Simulation summary

Within DFT-PBEsol, InScO3 (space group P63/mmc) is found to have a volume of 12.8 Å³ per atom.
In experiments on LiCuO (I4/mmm), the volume is 11.50 Å³/atom (diffraction). Within DFT-PBEsol, LiCuO (space group Cmcm) is found to have a volume of 12.5 Å³ per atom.
Within SevenNet-l3i5 (machine-learned potential), Pt7Ge2Si2 (space group P3m1) is found to have a volume of 16.6 Å³ per atom.
Ge2SiN4 (space group Cc) (under an applied pressure of 8 GPa) was studied in PET-MAD-S 1.6 (machine-learned potential), where its volume equals 10.3 Å³ per atom.
Within DFT-PBE, Gd2CoGa4Al4 (space group P4/mmm) is found to have a volume of 18.4 Å³ per atom.
Measurements on Ta2O5 (Pmmm) at ambient pressure find a volume of 12.73 Å³/atom (diffraction). Within DFT (LDA), Ta2O5 (space group I4/mmm) (under an applied pressure of 5 GPa) is found to have a volume of 17.7 Å³ per atom.
Pd3Cd3Sb2 (space group Pm) (under biaxial strain of +1% in the (010) plane) was studied in DFT (LDA), where its volume equals 18.8 Å³ per atom.
Hf2ZrSe3Te3 (space group P3m1) was studied in PBE+D3(BJ), where its volume equals 26.6 Å³ per atom.
Within DFT-PBEsol, GeSi2 (space group Imm2) (under an applied pressure of 0.5 GPa) is found to have a volume of 20.9 Å³ per atom.
In experiments on CuBiS2 (Pnma), the volume is 21.85 Å³/atom (diffraction). Within PET-OMAD-S (machine-learned potential), CuBiS2 (space group Amm2) is found to have a volume of 19.5 Å³ per atom.
In the lab, NiSi2 (Fm-3m) shows a volume of 13.17 Å³/atom (diffraction). CaF2-type NiSi2 was studied in DFT (LDA), where its volume equals 12.8 Å³ per atom.
Within PET-MAD-S 1.6 (machine-learned potential), Ga2AlAs3 (space group P-4m2) (under biaxial strain of +4.5% in the (110) plane) is found to have a volume of 23.9 Å³ per atom.
WPtS2Se2 (space group C2/m) was studied in DFT (LDA), where its volume equals 19.3 Å³ per atom.
When Ga2Se3 (Cc) at ambient pressure is measured, the volume is 24.56 Å³/atom (diffraction). Within DFT-PBEsol, Ga2Se3 (space group P6122) (under an applied pressure of 4.5 GPa) is found to have a volume of 22.2 Å³ per atom.
WTi3O8 (space group C222) (under biaxial strain of +1.5% in the (010) plane) was studied in DFT-PBEsol, where its volume equals 11.7 Å³ per atom.
Within DFT-PBEsol, ordered ZnS0.25Se0.75 (space group P-6m2) is found to have a volume of 21.9 Å³ per atom.
La4Al3FeO12 (space group Im-3m) (under biaxial strain of +1.2% in the (001) plane) was studied in SevenNet-0 (machine-learned potential), where its volume equals 11.6 Å³ per atom.
ordered Sn0.125Ge0.875 (space group P-43m) was studied in DFT-r2SCAN, where its volume equals 24.4 Å³ per atom.
Experimentally, unstrained PbO2 (P42/mnm) has a volume of 13.87 Å³/atom (diffraction). Within DFT-PBE, beta-PbO2 (space group P42/mnm) (uniaxial strain ε = -0.8% along [110]) is found to have a volume of 14.7 Å³ per atom.
Experimentally, unstrained CaFeSi2O6 (C2/c) has a volume of 11.23 Å³/atom (100 K, diffraction). Within DFT-r2SCAN, hedenbergite (CaFeSi2O6) (uniaxial strain ε = -1.5% along [001]) is found to have a volume of 11.1 Å³ per atom.
Within DFT (LDA), ThSbTe (space group P4/nmm) is found to have a volume of 28.3 Å³ per atom.
Within MACE-MPA-0 (machine-learned potential), MgSnSb2 (space group R3m) is found to have a volume of 34.8 Å³ per atom.
Experimentally, unstrained PbTiO3 (P4mm) has a volume of 12.68 Å³/atom (298 K, diffraction). Within PET-MAD-S 1.6 (machine-learned potential), tetragonal PbTiO3 (space group P4mm) (under biaxial strain of +3.6% in the (100) plane) is found to have a volume of 13.7 Å³ per atom.
As measured, NiMnSb (F-43m) has a volume of 17.16 Å³/atom (diffraction). Within DFT-PBE, half-Heusler NiMnSb (space group F-43m) is found to have a volume of 17.6 Å³ per atom.
Within PET-OMAD-S (machine-learned potential), La-123 (Ba2LaCu3O7) (under biaxial strain of +1.5% in the (001) plane) is found to have a volume of 13.8 Å³ per atom.
Measurements on Ag (Fm-3m) find a volume of 17.05 Å³/atom (293 K, diffraction). Within SCAN, Ag (space group Fm-3m) is found to have a volume of 17.1 Å³ per atom.
Within DFT-PBEsol, HfZrO4 (space group I-4m2) is found to have a volume of 13.9 Å³ per atom.
RuNbO4 (space group Cmmm) was studied in DFT-r2SCAN (remark: doubtful), where its volume equals 11.3 Å³ per atom.
Within PET-OMat-S (machine-learned potential), CoNi2Fe (space group I-4m2) is found to have a volume of 11.0 Å³ per atom.
In the lab, ZrC (Fm-3m) shows a volume of 12.98 Å³/atom (298 K, diffraction). Within DFT-PBE, rock salt ZrC is found to have a volume of 13.1 Å³ per atom.
Within MACE-MPA-0 (machine-learned potential), H2NiSeO5 (space group C2/c) is found to have a volume of 10.8 Å³ per atom.
ordered Hg0.5Zn0.5Se (space group P3m1) (under an applied pressure of 3 GPa) was studied in DFT-r2SCAN, where its volume equals 24.8 Å³ per atom.